Computed values

crystal & symmetry & case & theory & remark & result & experiment \\
\hline
triclinic GaAl2SbAs2 & No. 1 & - & TPSS & - & heat of formation -0.3 eV atom⁻¹ & - \\
hexagonal W2GeC & No. 194 & - & PBEsol & - & mean density of states in a window of roughly ±0.2 eV centred on E_F 0.500 states/eV per atom; Hill shear modulus 85.27 GPa; E_Hill 229.9 GPa; elastic constant C11 336.8 GPa; elastic constant C12 178.2 GPa; elastic constant C13 223.8 GPa & - \\
tetragonal cadmium tin antimonide (CdSnSb2) & No. 122 & - & revTPSS & doubtful: it includes the strain energy of another functional's geometry & heat of formation 0.0 eV atom⁻¹ & - \\
trigonal indium aluminum phosphide (In5AlP6) & No. 156 & - & HSE06 & - & average electron effective mass 0.11 m_e & - \\
cubic chromium germanide (CrGe) & No. 198 & biaxially strained by +0.5% in the (001) plane & HISS & - & mean density of states in a window of roughly ±0.2 eV centred on E_F 0.385 states/eV per atom; spin polarisation of the electronic states near the Fermi level -5.73 %; maximum atom-resolved spin moment 3.908 μB & - \\
r-BN & - & pressure: 1.5 GPa & LDA & - & computed energy gap 3.9 eV & BN (3-layer polytype, R3m) at ambient pressure: optical gap = 5.95 eV (8 K, micro-photoluminescence) \\
hexagonal intermetallic ZrNi2Al & No. 194 & - & PBEsol & - & mean density of states in a window of roughly ±0.2 eV centred on E_F 0.706 states/eV per atom; Hill shear modulus 67.49 GPa; E_Hill 177.9 GPa; elastic constant C11 260.5 GPa; elastic constant C12 122.5 GPa; elastic constant C13 111.5 GPa & - \\
rhombohedral Ge2Si3 & No. 160 & - & LDA & - & mean atomic volume 20 Å³ per atom & - \\
rhombohedral intermetallic CoNi3 & No. 166 & biaxially strained by +2.4% in the (0001) plane & HISS & doubtful: it relaxed to a cell whose proportions differ from the given one's by over 8% & mean density of states in a window of roughly ±0.2 eV centred on E_F 0.277 states/eV per atom; spin polarisation of the electronic states near the Fermi level -24.16 %; maximum atom-resolved spin moment 2.002 μB; strain energy per atom 8.942 meV per atom; half-trace of the in-plane stress tensor (compression negative) 4.571 GPa & unstrained CoNi3 (Fm-3m): ordered moment = 1.9 μB (for Co, neutron diffraction) \\
ZnCd3O4 & Pm-3m & - & LDA & - & heat of formation -1.2 eV atom⁻¹ & - \\
hexagonal intermetallic YNi2Zn & No. 194 & - & LAK & - & mean density of states in a window of roughly ±0.2 eV centred on E_F 0.539 states/eV per atom & - \\
tetragonal Ga3B4P7 & No. 119 & - & PBEsol & - & elastic Debye temperature θ_D 658.6 K & - \\